First-principles data

rock salt indium nitride, under uniaxial strain of +0.75% in the [001] direction by GFN1-xTB (tight binding) (remark: without LO-TO splitting) → highest zone-center phonon frequency 260 cm-1; vs observed: InN (F-43m): highest zone-centre phonon = 457 cm⁻¹ (film, Raman scattering)
orthorhombic silver ferrite (AgFeO₂) (Cmcm), under uniaxial strain of +2% in the [100] direction by r2SCAN+rVV10 → largest spin moment on one atom 3.908 μB
tetragonal Hf₂ZrNbO₈ (P4̄m2), under uniaxial strain of -1.5% in the [110] direction by PBE → energy relative to the unstrained cell 3.131 meV/atom, uniaxial stress, positive in tension -5.783 GPa
hexagonal Hf₃Ru₃As₂P (P6̄), under biaxial strain of -1.5% in the (112̄0) plane by PBEsol → density of states within about 0.2 eV of the Fermi level 0.561 states/eV per atom, energy relative to the unstrained cell 8.613 meV/atom, mean in-plane stress, positive in tension -5.833 GPa